DFT results

| formula | space group | system | expt. | functional | remark | volume [Å³/atom] |
|---|---|---|---|---|---|---|
| CoNiAgCu | Pmm2 | -0.5% uniaxial strain along [001] | - | DFT-r2SCAN | - | 12.7 |
| C2H8N2 | P2_1/c, no. 14 | at 2 GPa | C2H8N2 (P21/c) at ambient pressure: volume 6.74 Å³/atom (296 K, diffraction) | DFT (LDA) | - | 5.6 |
| Ba2Mg4NiPt | Pm, no. 6 | - | - | DFT-r2SCAN | - | 26.5 |
| Mo2Co5Ru | Amm2, no. 38 | - | - | DFT-PBEsol | - | 11.6 |
| K2SrZn2S4 | C2/m | - | - | PET-MAD-S 1.6 (machine-learned potential) | - | 25.8 |
| zinc arsenide | R-3c, no. 167 | - | Zn3As2 (Pn-3m): volume 19.61 Å³/atom (diffraction) | DFT-r2SCAN | - | 18.7 |
| LiAlSiGeO6 | P2, no. 3 | - | - | DFT-HSE06 | - | 13.8 |
| nevskite (BiSe) | P-3m1 | +0.75% uniaxial strain along [1-100] | unstrained BiSe (Fm-3m): volume 26.87 Å³/atom (diffraction) | vdW-DF3-opt1 | - | 29.3 |
| AgCd2AlTe4 | I-42m, no. 121 | - | - | AM05 | - | 32.2 |
| C8H6Br4 | P-1, no. 2 | - | volume 14.70 Å³/atom (100 K, diffraction) | r²SCAN+D3(BJ) | - | 14.6 |
| BaPbCl | R-3m, no. 166 | - | - | r²SCAN+D3(BJ) | - | 34.8 |
| V2WCr2 | R-3m | - | - | r²SCAN+rVV10 | - | 12.9 |
| C12H8N2O4 | P-1, no. 2 | - | volume 9.78 Å³/atom (298 K, diffraction) | rVV10 | - | 9.3 |
| Na3VTe4 | R3m, no. 160 | at 1.5 GPa | - | sX-LDA | - | 27.1 |
| Bi3SbS2Te4 | R3m, no. 160 | - | - | rev-vdW-DF2 | - | 31.0 |
| Ni5Cu7 | Cmmm, no. 65 | - | - | DFT-HSE06 | doubtful | 11.6 |
| WCrIr6 | P4/mmm | - | - | DFT-PBEsol | - | 14.0 |
| Sr2Ca2PBiO | I4mm | - | - | DFT-PBEsol | - | 25.6 |
| Rb2Pb3Te5 | C2/m, no. 12 | - | - | HISS | - | 40.8 |
| CuAl6 | I4/mmm, no. 139 | -2.25% biaxial strain in the (001) plane | - | DFT-r2SCAN | - | 14.8 |
| Mo16AgAu | C2/m | - | - | PET-MAD-S 1.6 (machine-learned potential) | - | 16.1 |
| Mg4RhPd2Ag | R-3m, no. 166 | - | - | DFT-r2SCAN | - | 15.9 |
| BeCu2GeS4 | Ama2 | - | - | DFT-PBEsol | doubtful: it relaxed to a cell whose proportions differ from the given one's by over 8% | 17.0 |
| C2I4O2Pt2 | C2/c, no. 15 | at 2 GPa | - | HSE06+D3(BJ) | - | 24.3 |